Calculated properties

Formula  Space group  Case  Method  Remark  Mean atomic volume [A^3/atom]  measured
ScRuNiZn  Pmmm  -  rSCAN  -  14.0  -
KCoO2  P4/nmm  -  r2SCAN-L  not the ground state  14.4  volume 14.36 Å³/atom (diffraction)
Rb5NaS2Te  P4/mmm, no. 123  -  HISS  -  49.5  -
CaMg5Se6  C2/m, no. 12  at 4 GPa  r²SCAN  -  20.3  -
Cd3Zn2Se4Te  Cm, no. 8  at 6 GPa  HISS  -  24.9  -
LaPdZnSi2  I-4m2, no. 119  -  OFR2  -  17.9  -
Mo2N  R-3m, no. 166  -  SOGGA  -  11.7  Mo2N (I41/amd): volume 11.76 Å³/atom (diffraction)
Sn2GePb5  Pm, no. 6  +1.5% biaxial strain in the (001) plane  HSE03  -  38.7  -